We ran CAM-B3LYP on wurtzite boron phosphide (P63mc) (+1.6% [0001] uniaxial strain, lateral dimensions fixed) and found that its theoretical minimum direct band gap is 6.731 eV. When BP (F-43m) is measured, the smallest direct gap is 4.25 eV (film, photo- and electroreflectance).

When Rb2PdSeS (C2/m) is calculated with DFT-PBEsol, the G_VRH is 15.59 GPa, the VRH-averaged elastic modulus E is 40.25 GPa, the maximum zone-centre phonon frequency ω_max of the modelled cell is 305.2 1/cm, the formation energy referenced to the Immm phases of Rb2PdS2 and Rb2PdSe2 is 5.569 meV/atom, the Poisson's ratio (Voigt–Reuss–Hill average) is 0.291 and the longitudinal wave velocity of the polycrystalline aggregate is 3.334 km/s.

When Hg4 S4 Se1 Zn1 (R3m) is calculated with AM05 (remark: doubtful: it includes the strain energy of another functional's geometry), the E_form is -0.25 eV atom⁻¹.

When Ag2 Al2 Cu1 Ir1 (F222) is calculated with PET-OMAD-S (machine-learned potential), the cell volume per atom is 15.8 Å^3/atom.

When Hf1 S5 Se1 Sn2 (Cm) is calculated with r2SCAN+D3(BJ), the E_form is -0.94 eV atom⁻¹.

When Cd1 Na2 O4 Ti1 (I-4) is calculated with r2SCAN+D3(BJ), the conduction-band effective mass is 0.65 m_e.

We ran DFT-PBEsol on C15 ZrCo2 (-1.6% strain applied along the [001] axis) and found that its phonon-limited in-plane resistivity ρab at 300 K is 41.91 μΩ·cm, its phonon-limited resistivity along the c axis at 300 K is 42.83 μΩ·cm, its electron-phonon coupling constant λ is 0.515 and its 300 K electron mean free path is 2.218 nm.

When Ge2 Sn1 Zr3 (P3m1) is calculated with mBEEF, the mean density of states in a window of roughly ±0.4 eV centred on EF is 0.656 states/eV per atom.

We ran DFT-PBEsol on B1 Ca1 N2 Na1 (I-4m2) and found that its lattice parameter a is 4.447 Å, its cell parameter along the c axis is 8.857 Å, its density is 1.932 g/cc and its mean nearest-neighbor separation is 1.764 Å.

When As2 Ca1 Os2 (I4/mmm) is calculated with DFT-PBEsol, the E_form is -0.29 eV atom⁻¹.

When Al2 Cu1 Li1 Se1 Te3 (P1) is calculated with PET-MAD-S 1.6 (machine-learned potential), the S-wave velocity of the polycrystalline material is 2.118 km/s and the θD from elastic constants is 235.0 K.

We ran SevenNet-l3i5 (machine-learned potential) on Al3 As3 Ga1 Sb1 (Cm) (-1% (100) biaxial strain) and found that its min. optical phonon freq. at Γ (imag. as negative) is 59.85 1/cm.

When Ag3 Sc2 (I4/mmm) is calculated with DFT (LDA), the E_form is -0.33 eV atom⁻¹.

When Hf1 Ru2 Sb2 (I4/mmm) is calculated with MS-PBEl, the E_form is 0.05 eV atom⁻¹.

We ran DFT-r2SCAN on SiC (P42/mnm) (-2% uniaxial strain along [100]) and found that its theoretical band gap is 2.44 eV. In the lab, unstrained SiC (phase not stated) shows a band gap of 3.0 eV (indirect, at low temperature).

We ran PET-OMAD-S (machine-learned potential) on hcp aluminum and found that its min. optical phonon freq. at Γ (imag. as negative) is 145.4 1/cm.